DFT results

Q: What does mBJ give for a neutral Zn-on-Cd antisite (site 1 of 2) in Mg3Cd3Zn2O8 in Amm2 (32-atom cell)?
A: The calculated widest gap near the Fermi level is 2.216 eV and the calculated gap between filled and empty levels is 2.216 eV.

Q: What does HSE06 give for a copper-for-manganese substitution in cubic perovskite thallium manganese chloride in Pm-3m (1 in 6)?
A: The calculated widest gap near the Fermi level is 2.691 eV, the calculated gap between filled and empty levels is 0.825 eV, the net spin moment of the cell is 4 μB and the largest spin moment on one atom is 4.543 μB.

Task: estimate the HSE06 result for a gadolinium-for-silver substitution in trigonal silver fulminate (AgNCO) (8.33% Gd).
Answer: calculated widest gap near the Fermi level 2.167 eV, calculated gap between filled and empty levels 1.532 eV, net spin moment of the cell 7 μB and largest spin moment on one atom 6.884 μB

Task: estimate the RS-DDH result for BaSnNb2O8 in P-1.
Answer: calculated widest gap near the Fermi level 7.239 eV and calculated gap between filled and empty levels 7.239 eV

Task: estimate the HSE06 result for monoclinic Ta2LuLaO8 in P2.
Answer: calculated widest gap near the Fermi level 5.582 eV and calculated gap between filled and empty levels 5.582 eV

Task: estimate the r²SCAN result for a neutral strontium-site vacancy (site 1 of 2) in monoclinic Sr6SeTe5 in C2/m (36-atom cell) (remark: doubtful: the moment doesn't fit the electron count, so bands are partly filled on this k-mesh).
Answer: calculated widest gap near the Fermi level 2.220 eV and calculated gap between filled and empty levels 0.000 eV

Task: estimate the HSE06 result for a neutral aluminum-site vacancy (site 1 of 3) in monoclinic Al3In2BAs6 in Cm (36-atom cell).
Answer: calculated widest gap near the Fermi level 0.785 eV and calculated gap between filled and empty levels 0.000 eV

Task: estimate the PBEsol result for a lanthanum-for-strontium substitution in trigonal SrBaS2O8 in P-3m1 (16.7% La) (remark: doubtful: the moment doesn't fit the electron count, so bands are partly filled on this k-mesh).
Answer: calculated widest gap near the Fermi level 4.562 eV and calculated gap between filled and empty levels 0.000 eV

Task: estimate the EV93 result for an iodine-for-selenium substitution (next to 1 Ag, 2 Ga and 1 Mg) in monoclinic GaAgMgSe3 in Cm (5.56% I).
Answer: calculated widest gap near the Fermi level 0.768 eV and calculated gap between filled and empty levels 0.000 eV

Q: What does GW (G0W0 from r2SCAN) give for Se substituting for Ta in β-TaNO in P21/c (1 in 8)?
A: The calculated widest gap near the Fermi level is 1.382 eV and the calculated gap between filled and empty levels is 0.822 eV.
Experiment gives undoped TaNO (P21/c) a band gap of 2.37 eV (powder, optical).

Task: estimate the AM05 result for a neutral zirconium-site vacancy in cubic InNiZrLi in F-43m (32-atom cell).
Answer: calculated widest gap near the Fermi level 0.257 eV and calculated gap between filled and empty levels 0.000 eV

Task: estimate the r²SCAN result for an iodine-for-tellurium substitution (next to 1 Al and 2 In) in tetragonal AlIn4AgTe8 in P-42m (6.25% I).
Answer: calculated widest gap near the Fermi level 0.617 eV and calculated gap between filled and empty levels 0.000 eV